Calculated properties

The (11-20) surface of Hf4AlC2Se (P-6m2) (5.0 Å film) was studied in r²SCAN+SOC (remark: doubtful: it includes the strain energy of another functional's geometry), where its surface energy per unit area equals 2.3 J/m².
Within PET-OMat-S (machine-learned potential), Bi2Se3 (P21/m, monoclinic) is found to have a volume of 33 Å^3/atom. Experiment gives Bi2Se3 (R-3m) a volume of 28.38 Å³/atom (diffraction).
SrPd2SiAs (I4mm, tetragonal) was studied in r²SCAN+D3(BJ), where its density of states within about 0.4 eV of the Fermi energy equals 0.453 states/eV per atom.
The (101) surface plane of Ti3WIr2 (P4/mmm, tetragonal) (8.8 Å slab) was studied in rev-vdW-DF2 (remark: doubtful: it includes the strain energy of another functional's geometry), where its surface energy per unit area equals 3.1 J/m².